ordered Hg$_{0.25}$Zn$_{0.75}$S$_{0.5}$Se$_{0.5}$ [#25] / DFT (LDA) (remark: doubtful: it includes the strain energy of another functional's geometry) / formation energy from the elements -0.6 eV/atom
beta-SnSe [Cmcm] / r2SCAN+rVV10 / formation energy from the elements -0.5 eV/atom; vs measured: formation enthalpy = -94.5 kJ/mol, or -0.49 eV/atom (β, 298 K)
Ti3TaSi8 [Cm] / DFT (LDA) (remark: doubtful: it includes the strain energy of another functional's geometry) / formation energy from the elements -0.6 eV/atom
TiWAl$_6$ [#123] / PET-MAD-S 1.6 (machine-learned potential) / formation energy from the elements -0.3 eV/atom
AlV$_2$O$_4$ [#227], Fd-3m symmetry before optimization / r2SCAN+rVV10 / formation energy from the elements -2.9 eV/atom
LuOCl [#129] / DFT-PBE / formation energy from the elements -3.1 eV/atom; vs measured: LuOCl (R-3m): formation enthalpy = -976.9 kJ/mol (powder, average of published experimental values)
ordered In$_{0.5}$Ga$_{0.5}$P [#115] / PET-MAD-S 1.6 (machine-learned potential) / formation energy from the elements -0.4 eV/atom
ordered Sc$_{0.375}$Ga$_{0.25}$Al$_{0.375}$N [#8] / DFT-PBE / formation energy from the elements -1.1 eV/atom
AuGaS2 [P3m1] / DFT-PBE / formation energy from the elements -0.2 eV/atom
BaYCrO$_4$ [#62] / PBE+U / formation energy from the elements -3.1 eV/atom
ScNbO$_4$ [#4] / MACE-MPA-0 (machine-learned potential) / formation energy from the elements -3.1 eV/atom
GeBiSb$_3$Te$_7$ [#156] / PET-OMAD-S (machine-learned potential) (remark: doubtful: it includes the strain energy of another functional's geometry) / formation energy from the elements -0.1 eV/atom
CrNbS$_2$O$_{10}$ [#75] / DFT-PBEsol / formation energy from the elements -1.7 eV/atom
CuSe [#194] / PBE+D3(BJ) / formation energy from the elements -0.1 eV/atom; vs measured: CuSe (α, P63/mmc): formation enthalpy = -39.5 kJ/mol (298.15 K, direct synthesis calorimetry)
ordered In$_{0.75}$Ga$_{0.25}$P [#65] / WC (remark: doubtful: it includes the strain energy of another functional's geometry) / formation energy from the elements 0.0 eV/atom
W6PdZn [P4/mmm] / RPBE (remark: doubtful: it includes the strain energy of another functional's geometry) / formation energy from the elements 0.3 eV/atom